Task: estimate the GGA-PBEsol result for tetragonal Cs₃FeSe₄ in I4/mmm (remark: not the ground state).
Answer: density of states within about 0.2 eV of the Fermi level 0.749 states/eV per atom and spin polarisation near the Fermi level -31.39 %

Task: estimate the DFT-LDA result for orthorhombic Ba₄Ga₃Ge in Pmm2.
Answer: calculated band gap 0.0 eV

Q: What does r²SCAN+D3(BJ) give for C2H4O2SSe in Pc (-3% uniaxial strain along [010])?
A: The volume is 11 Å³/atom.
In the lab, unstrained C2H4O2SSe (Pc) shows a volume of 11.87 Å³/atom (173 K, diffraction).

Q: What does HSEsol give for rhombohedral SnSc₂Te₄ in R3m?
A: The calculated band gap is 0.0 eV.

Task: estimate the PET-OMat-S (machine-learned potential) result for monoclinic HfTi₃O₈ in Cm (-1% isotropic strain within the (001) plane).
Answer: volume 12 Å³/atom

Q: What does DFT-LDA give for rhombohedral NbMoS₂Se₂ in R3m (remark: doubtful: it includes the strain energy of another functional's geometry)?
A: The formation energy is -1.0 eV/atom.

Task: estimate the LDA+U result for monoclinic MgV₂P₂O₁₀ in C2/m (uniaxial [010] strain of +2%).
Answer: largest spin moment on one atom 1.027 μB

Task: estimate the r²SCAN result for orthorhombic Te₃MoO₁₂ in Pmmm.
Answer: density of states within about 0.4 eV of the Fermi level 0.212 states/eV per atom

Task: estimate the rev-vdW-DF2 result for monoclinic WInOI₄ in C2/m.
Answer: volume 30 Å³/atom

Task: estimate the rSCAN result for trigonal SrY₂S₃ in P3̄m1 (initial space group P3̄m1, form 2) (remark: doubtful: it includes the strain energy of another functional's geometry).
Answer: energy relative to the P-3m1 (form 1) structure -5.210 meV/atom

Q: What does r²SCAN+D3(BJ) give for rhombohedral Ag₂TeCl₆ in R3̄?
A: The lattice constant a is 6.755 Å, the lattice constant c is 17.05 Å, the density is 4.112 g/cm³, the mean distance to the nearest neighbour is 2.580 Å, the shortest distance from Cl to its first shell of neighbours is 2.561 Å and the longest distance from Cl to its first shell of neighbours is 2.916 Å.

Q: What does r²SCAN+D3(BJ) give for trigonal Sr₂SI₂ in P3̄m1?
A: The formation energy is -2.3 eV/atom.

Task: estimate the GGA-PBEsol result for rhombohedral LaPt₁₂B₆ in R3̄m.
Answer: density of states within about 0.4 eV of the Fermi level 0.390 states/eV per atom, shear modulus (Hill average) 59.84 GPa, Young's modulus (Hill average) 159.9 GPa, elastic constant C11 218.1 GPa, elastic constant C12 118.7 GPa and elastic constant C13 128.1 GPa

Task: estimate the r²SCAN result for monoclinic TiSi₂O₆ in C2 (uniaxial [010] strain of +2.4%).
Answer: volume 15 Å³/atom

Q: What does r²SCAN+rVV10 give for orthorhombic MnGeO₂ in Cmc2₁ (+2% equibiaxial strain in (010), other strain components zero)?
A: The net magnetic moment is 0.0 μB/atom.

Task: estimate the HSE result for Zr4NbC4 in I4/m.
Answer: formation energy -0.9 eV/atom

Task: estimate the revTPSS result for monoclinic TaCdI₄ in C2/m (remark: doubtful: a missing or small moment may come from starting with too little spin, or none).
Answer: density of states within about 0.2 eV of the Fermi level 0.625 states/eV per atom

Q: What does r²SCAN+rVV10 give for orthorhombic V₂CrRh₅ in Imm2 (remark: doubtful)?
A: The net magnetic moment is 0.3 μB/atom.

Q: What does GGA-PBEsol give for tetragonal FeRh₂Ga₃ in P4/mmm?
A: The density of states within about 0.2 eV of the Fermi level is 0.444 states/eV per atom, the shear modulus (Hill average) is 95.97 GPa, the Young's modulus (Hill average) is 250.0 GPa, the elastic constant C11 is 324.1 GPa, the elastic constant C12 is 152.6 GPa and the elastic constant C13 is 153.8 GPa.

Task: estimate the EAM (force field) result for orthorhombic AlMo₅ in Cmmm (+1.5% isotropic strain within the (010) plane).
Answer: volume 16 Å³/atom

Q: What does r²SCAN give for rhombohedral Ga₄AlP₅ in R3m (+0.8% isotropic strain within the (0001) plane)?
A: The calculated smallest direct gap is 2.017 eV.

Task: estimate the r²SCAN result for La3IrCuNiAl3 in P-62m.
Answer: volume 21 Å³/atom

Q: What does PBEsol+DMFT give for rhombohedral MnCuS₂ in R3̄m?
A: The calculated band gap is 0.0 eV.

Q: What does HISS give for orthorhombic Nb₃Ru₅Ni₄ in Pmmm (-2% isotropic strain within the (100) plane)?
A: The density of states within about 0.4 eV of the Fermi level is 0.434 states/eV per atom, the energy relative to the unstrained cell is 15.70 meV/atom and the mean in-plane stress, positive in tension is -9.800 GPa.

Task: estimate the r²SCAN+D4 result for rhombohedral CaZnAsI in R3̄m (shear strain of +3.6% between the [11̄00] and [0001] directions).
Answer: hole mass (harmonic mean over directions) 0.319 m_e

Q: What does TM give for tetragonal CsRbHgTe in P4/nmm?
A: The energy relative to the F-43m order is -11.73 meV/atom.

Q: What does r²SCAN give for ZrCo6Si6 in P6/mmm?
A: The lattice constant a is 4.866 Å, the lattice constant c is 7.469 Å, the density is 6.651 g/cm³, the mean distance to the nearest neighbour is 2.350 Å, the shortest distance from Zr to its first shell of neighbours is 2.572 Å and the longest distance from Zr to its first shell of neighbours is 3.072 Å.

Q: What does r²SCAN give for Cu2HgSnS2Se2 in C2?
A: The energy relative to the Fmm2 order is 2.667 meV/atom.

Q: What does vdW-DF3-opt1 give for SrSb4O6Br2 in I4/mmm (-0.75% biaxial strain in the (001) plane)?
A: The energy relative to the unstrained cell is 1.236 meV/atom and the mean in-plane stress, positive in tension is -1.401 GPa.

Task: estimate the MACE-MPA-0 (machine-learned potential) result for La3Al4Ge2 in C2/m.
Answer: volume 24 Å³/atom

Q: What does r²SCAN+D3(BJ) give for monoclinic C₅FeO₅ in C2/c (external pressure of 4 GPa) (remark: doubtful: two programs disagree under rVV10)?
A: The mean electron effective mass is 3.47 m_e.

Q: What does Stillinger-Weber (force field) give for rhombohedral Hg₂Zn₃S₂Te₃ in R3m (uniaxial [11̄00] strain of -3%)?
A: The energy relative to the unstrained cell is 5.259 meV/atom and the uniaxial stress, positive in tension is -2.133 GPa.